At the r2SCAN0 level, PtI₂Br (C2/c) (-1% biaxial strain in the (001) plane) shows a theoretical smallest direct gap of 1.834 eV. According to QSGW, diyttrium triselenide (P3̄m1) (+0.75% shear strain between [1-100] and [0001]) has a theoretical smallest direct gap of 2.614 eV and a median of the energy distribution of optical transitions of 5.556 eV. According to HSE06, CuAl5Se8 (F-43m) has a theoretical smallest direct gap of 1.669 eV. At the LDA level, Ga₄Pb₄GeS₁₂ (P4̄2₁c) (+3.6% biaxial strain in the (001) plane, other dimensions held) shows a theoretical smallest direct gap of 2.475 eV. In the lab, unstrained Ga4Pb4GeS12 (P-421c) shows a band gap of 2.35 eV (optical spectrum).